{"formula": "Co3Pd2Ge2Si3", "sg": "Cmmm", "xc": "PBEsol", "N(E) within ~0.2 eV of E_F [states/eV per atom]": 0.528}
{"formula": "Ta3W2Al5", "sg": "P4/mmm", "case": "on the lattice of Ta3W2Ru5", "xc": "PBE", "N(E) within ~0.2 eV of E_F [states/eV per atom]": 0.813}
{"formula": "TaBaO3", "sg": "Pm-3m, #221", "case": "in the unit cell of BaCeO3", "xc": "LDA+SOC", "N(E) within ~0.2 eV of E_F [states/eV per atom]": 0.335}
{"formula": "ordered Ta0.75Nb0.25C", "sg": "C2/m, #12", "case": "(001)-plane biaxial strain: +1%", "xc": "PBEsol", "N(E) within ~0.2 eV of E_F [states/eV per atom]": 0.339, "strain energy [meV per atom]": 4.815, "⟨σ_∥⟩ (tension positive) [GPa]": 6.974}
{"formula": "FeGe2SeTe2", "sg": "P3m1, #156", "xc": "r2SCAN", "remark": "not the ground state", "N(E) within ~0.2 eV of E_F [states/eV per atom]": 0.703, "DOS spin polarization near E_F [%]": -76.69, "highest spin moment of any atom [μB]": 3.295}
{"formula": "Sn3Na", "sg": "Pm-3m, #221", "xc": "PBEsol", "remark": "doubtful", "N(E) within ~0.2 eV of E_F [states/eV per atom]": 0.431, "Fermi-surface average of v_F [10⁵ m/s]": 7.102}
{"formula": "Sn2AuPd5", "sg": "Amm2, #38", "xc": "WC", "N(E) within ~0.2 eV of E_F [states/eV per atom]": 0.373}
{"formula": "α-manganese sulfide", "sg": "Fm-3m, #225", "case": "under 12 GPa", "measured": "MnS (Fm-3m) at ambient pressure: ordered moment 4.54 μB (powder, for Mn, 4.2 K, neutron diffraction)", "xc": "LDA", "remark": "not the ground state", "N(E) within ~0.2 eV of E_F [states/eV per atom]": 0.817, "Fermi-surface average of v_F [10⁵ m/s]": 5.502, "DOS spin polarization near E_F [%]": -29.92, "highest spin moment of any atom [μB]": 3.265}
{"formula": "TiCrCN", "sg": "R3m, #160", "case": "(0001)-plane biaxial strain: -1%", "xc": "PBEsol", "remark": "not the ground state", "N(E) within ~0.2 eV of E_F [states/eV per atom]": 0.764, "Fermi-surface average of v_F [10⁵ m/s]": 2.125, "DOS spin polarization near E_F [%]": 40.52, "highest spin moment of any atom [μB]": 1.237, "strain energy [meV per atom]": 2.122, "⟨σ_∥⟩ (tension positive) [GPa]": -3.696}
{"formula": "rutile vanadium dioxide", "xc": "PBE", "remark": "doubtful", "N(E) within ~0.2 eV of E_F [states/eV per atom]": 0.812}
{"formula": "VMoTa2C4", "sg": "C2/m, #12", "case": "(001)-plane biaxial strain: +1%", "xc": "PBE", "N(E) within ~0.2 eV of E_F [states/eV per atom]": 0.392, "strain energy [meV per atom]": 4.339, "⟨σ_∥⟩ (tension positive) [GPa]": 6.427}
{"formula": "Mn2CsP2", "sg": "I4/mmm, #139", "measured": "ordered moment 2.94 μB (for Mn, at 3.5 K, by neutron diffraction, on a powder)", "xc": "PBEsol", "N(E) within ~0.2 eV of E_F [states/eV per atom]": 0.669, "DOS spin polarization near E_F [%]": -64.38, "highest spin moment of any atom [μB]": 1.752}
{"formula": "MoReSe4", "sg": "P-6m2", "xc": "r2SCAN+rVV10", "N(E) within ~0.2 eV of E_F [states/eV per atom]": 0.392, "DOS spin polarization near E_F [%]": 60.20, "highest spin moment of any atom [μB]": 0.812}
{"formula": "Al2Ni2CoTi", "sg": "P3m1, #156", "case": "(0001)-plane biaxial strain: +1%", "xc": "PBE", "N(E) within ~0.2 eV of E_F [states/eV per atom]": 0.818, "strain energy [meV per atom]": 2.567, "⟨σ_∥⟩ (tension positive) [GPa]": 3.461}
{"formula": "ordered ZrGe0.75Sn0.25", "sg": "P3m1, #156", "case": "(0001)-plane biaxial strain: +2.4%", "xc": "PBE", "N(E) within ~0.2 eV of E_F [states/eV per atom]": 0.699}
{"formula": "ordered Nb0.5Ta0.5Co2", "sg": "F-43m, #216", "xc": "AM05", "N(E) within ~0.2 eV of E_F [states/eV per atom]": 1.540}